Calculated properties

crystal, symmetry, system, theory, remark, result, observed
titanium(III) nitride, No. 225, same cell size and shape as HfN, DFT-PBEsol, without LO-TO splitting, highest Γ-point phonon frequency 319 cm-1, -
TaSbO₅, No. 6, -, DFT (LDA), without LO-TO splitting, highest Γ-point phonon frequency 905 cm-1, -
ordered In₀.₅Ga₀.₅Te, No. 187, -, PBE+D3(BJ), without LO-TO splitting, highest Γ-point phonon frequency 271 cm-1, -
paraelectric LiNbO3, R-3c, +1.5% biaxial strain in the (0001) plane, HSE06@PBE, -, calculated band-gap energy 4.5 eV, "unstrained LiNbO3 (trigonal, R3c): band gap 4.0 eV"
PtPdAu₂, No. 10, -, rSCAN, doubtful: it includes the strain energy of another functional's geometry, E_form 0.0 eV/atom, -
CoNiGeSi, No. 99, +3% biaxial strain parallel to (100), DFT-PBEsol, -, average volume per atom 12 A^3/atom, -
ordered Ta₀.₆Nb₀.₄C, No. 12, +2% uniaxial strain parallel to [010], DFT (LDA), -, calculated band-gap energy 0.0 eV, -
gallium monotelluride, -, "2D sheet, same cell size and shape as GaSe", DFT-PBE, -, conduction-band effective mass 0.28 m₀, -
In2Ga2AsSb3, Cm, +1% biaxial strain in the (001) plane, DFT-PBEsol, -, unit-cell edge length a 14.70 Å; unit cell dimension b 4.429 Å; cell length c 7.551 Å; D_calc 5.559 g/cc; mean nearest-neighbor separation 2.607 Å; shortest Ga–X distance (X in the first shell) 2.478 Å, -
CaCo3Ir4O12, Im-3, -, PBE+U, -, E_form -1.4 eV/atom, -
Cs₃AuS, No. 194, -, DFT-PBE, -, harmonic average of the effective mass of holes over crystal directions 3.393 m₀, -
ordered CdSe₀.₂₅Te₀.₇₅, No. 156, +2% biaxial strain parallel to (0001), DFT-PBE, doubtful, E(ε) − E(0) 5.011 meV/atom, -
Ru₃Pt, No. 44, -, DFT-PBEsol, -, average volume per atom 14 A^3/atom, -
NiAs-type MnSe, P63/mmc, +1% uniaxial strain along [1-100], DFT (r2SCAN), doubtful: the differences between the cells may be largely numerical noise or rounding; without LO-TO splitting, highest Γ-point phonon frequency 230 cm-1, -
GeCO₄, No. 9, -, RPBE, -, conduction-band effective mass 0.81 m₀, -
InAlO₃, No. 74, -, AM05, doubtful, harmonic average of the effective mass of holes over crystal directions 1.651 m₀, -
Pt₃PdGeSi₃, No. 6, +0.5% biaxial strain parallel to (010), DFT-PBEsol, -, D(E) averaged from about 0.2 eV below to about 0.2 eV above EF 0.244 states/eV per atom; E(ε) − E(0) 0.447 meV/atom; mean in-plane normal stress in the tension-positive convention 1.041 GPa, -
barium monosulfide, No. 194, +0.8% uniaxial strain parallel to [11̄00], GW (G0W0 from PBEsol), -, calculated lowest direct bandgap 3.704 eV, "unstrained BaS (NaCl structure, Fm-3m): smallest direct gap 3.94 eV (2 K, at X)"
TaSnTe₄, No. 10, -, rev-vdW-DF2, without LO-TO splitting, highest Γ-point phonon frequency 166 cm-1, -
ordered Ge₀.₂₅Si₀.₇₅, No. 115, -, DFT-PBE, -, average volume per atom 21 A^3/atom, -
VPtSSe₃, No. 156, -, PBE+D3(BJ), -, average volume per atom 19 A^3/atom, -
wüstite (iron monoxide), -, -0.5% biaxial strain parallel to (001), DFT-PBEsol, -, average volume per atom 10 A^3/atom, "unstrained FeO (Fm-3m): volume 10.12 Å³/atom (298 K, diffraction)"
SrBi₂TiO₆, No. 123, -, DFT-PBEsol, -, magnetization M 0.2 Bohr magnetons per atom, -
AlB3N2P2, Pmm2, -, rev-vdW-DF2, -, E_form -0.3 eV/atom, -
GaScO₃, No. 155, -, GW (G0W0 from PBE), -, calculated band-gap energy 5.7 eV, -
molybdenum mononitride, No. 194, +1.6% biaxial strain parallel to (101̄0), DFT (LDA), -, D(E) averaged from about 0.2 eV below to about 0.2 eV above EF 0.422 states/eV per atom, -
zinc-blende gallium mononitride, No. 216, -, PBE+D3, -, "VRH shear modulus G 102.3 GPa; Young's modulus E in the Hill approximation 257.2 GPa; energy relative to wurtzite 4.50 meV/atom; Hill-averaged Poisson ratio 0.257; theoretical Vickers hardness (Hv, empirical model) 15.45 GPa", "Knoop hardness 1830 kgf/mm², or 17.95 GPa (zincblende); GaN (F-43m): Young's modulus 293 GPa (film, Berkovich nanoindentation); GaN (P63mc): shear modulus 123 GPa (isotropic average of measured elastic constants), Poisson's ratio 0.18 (single crystal, 298 K)"
CaAl2Si2-type BaMg₂As₂, -, -, HSE06@PBE, -, calculated lowest direct bandgap 2.037 eV, -
ordered SrHf₀.₅Ti₀.₅O₃, No. 87, -, DFT-PBEsol, -, static dielectric constant ε0 58, "SrHf0.5Ti0.5O3 (alloy): static permittivity 62.8 (epitaxial film, grown at 750 °C)"
rock-salt LaAs, Fm-3m, -, DFT (r2SCAN), -, average volume per atom 30 A^3/atom, volume 28.72 Å³/atom (diffraction)
orthorhombic barium titanium oxide, -, -2.4% biaxial strain parallel to (001), DFT-PBEsol, -, maximum distance from O to its first-shell neighbors 1.942 Å; (001) out-of-plane strain 1.421 %, -
argutite (germanium oxide), -, -, LAK, -, average volume per atom 10 A^3/atom, volume 9.26 Å³/atom (diffraction)